monoclinic mercury(II) cyanamide (space group P2_1/c) (at p = 4 GPa) was studied in rev-vdW-DF2, where its directionally averaged hole effective mass (harmonic mean) equals 1.382 m₀. CdFe2O4 (space group Imma) (on the lattice of MgFe2O4) was studied in GGA-PBEsol, where its bulk modulus B_0 equals 232 GPa. Within WC, tetragonal Na2ZnSiSe4 (space group I-42m) is found to have a directionally averaged hole effective mass (harmonic mean) of 0.953 m₀. Within r²SCAN, MoN (space group Pm-3m) is found to have a bulk modulus B_0 of 333 GPa. As measured, MoN (δ, hexagonal) has a bulk modulus of 345 GPa. LuGa2 (space group P6/mmm) was studied in LDA, where its mean density of states in a window of roughly ±0.2 eV centred on E_F equals 0.367 states/eV per atom and its mean Fermi velocity ⟨v_F⟩ equals 7.074 10⁵ m/s. Within r²SCAN, trigonal ordered GaP0.5As0.5 (space group P3m1) (cell parameters taken from In2PAs) is found to have a lowest q = 0 optical phonon frequency ν_opt (minus sign if imaginary) of 52.15 cm^-1. Within SCAN, tetragonal Ba3Ga2O6 (space group I4/mmm) (at p = 5 GPa) is found to have an electron effective mass m* of 0.40 m₀. Within rVV10, C24H15F6O8PS8 (space group P-1) is found to have a cell length a of 7.124 Å, a length of lattice vector b of 9.980 Å, a lattice constant c of 10.77 Å, a volumetric mass density of 1.994 g cm⁻³ and a ⟨d_NN⟩ of 1.328 Å. As measured, it has a = 7.248, b = 10.268, c = 10.859 Å (270 K, synchrotron X-ray diffraction, on the paper's own axes). Within mBJ, monoclinic ordered CsCuCdSe1.5S0.5 (space group Cm) (uniaxial strain ∥ [100]: +2.25%) is found to have a calculated direct gap E_g,dir of 2.347 eV. Within r²SCAN, hexagonal iridium monosilicide (space group P6_3/mmc) is found to have a volume per atom of 15.0 Å³ per atom. Experimentally, IrSi (Pnma) has a volume of 13.99 Å³/atom (diffraction). Within MACE-MPA-0 (machine-learned potential), tetragonal ThCuNO (space group P4/nmm) is found to have a volume per atom of 13.2 Å³ per atom. Within r²SCAN, monoclinic SbAs3S4Te2 (space group Cm) (remark: doubtful) is found to have an electron effective mass m* of 0.78 m₀. β-copper gallium oxide (uniaxial strain ∥ [001]: -0.8%) was studied in PET-OMat-S (machine-learned potential), where its volume per atom equals 12.3 Å³ per atom. As measured, unstrained CuGaO2 (Pna21) has a volume of 11.90 Å³/atom (293 K, diffraction). 6H-zinc sulfide (uniaxial strain ∥ [11-20]: -1.5%) was studied in MN12-SX (remark: doubtful: the result may owe much to the strain of another method's geometry), where its calculated direct gap E_g,dir equals 3.101 eV. As measured, unstrained ZnS (6H, P63mc) has a band gap of 3.84 eV. Within WC, tetragonal Lu2IrCo (space group P4/mmm) is found to have a net magnetic moment μ of 0.10 Bohr magnetons per atom. Within MACE-MPA-0 (machine-learned potential), orthorhombic In2CuVS4 (space group Amm2) (remark: doubtful: it relaxed to a cell whose proportions differ from the given one's by over 8%) is found to have a volume per atom of 23.0 Å³ per atom.